Computed values

| Compound | Space group | Case | Theory | Result | experimental value |
|---|---|---|---|---|---|
| magnesium germanium nitride | P3m1 | -1.6% uniaxial strain along [0001] | r²SCAN+D3(BJ) | strain-induced change in total energy 2.678 meV atom⁻¹; uniaxial tensile stress (negative in compression) -4.323 GPa | - |
| R-diniobium pentoxide | - | -2% biaxial strain in the (001) plane | SevenNet-0 (machine-learned potential) | volume per atom 14.4 Å³/atom | unstrained Nb2O5 (C2/m): volume = 14.64 Å³/atom (diffraction) |
| NbMnCoAl | F-43m | - | DFT (PBEsol) | volume per atom 12.7 Å³/atom | - |
| W3MoSe8 | Imm2 | -1.6% biaxial strain in the (010) plane | GFN1-xTB (tight binding) | volume per atom 18.5 Å³/atom | - |
| YInGaN₃ | I4mm | - | DFT (PBE) | volume per atom 12.8 Å³/atom | - |
| Zr₂Ta | P3m1 | - | optB88-vdW | volume per atom 21.0 Å³/atom | - |
| Ga₃Al₃As₅Sb | P3m1 | +2% biaxial strain in the (0001) plane | PET-OMat-S (machine-learned potential) | strain-induced change in total energy 8.329 meV atom⁻¹; avg. in-plane stress (+ = tension) 2.561 GPa | - |
| Sb2Te3 | - | sheet | DFT (PBEsol) | electron affinity (EA) 4.28 eV | - |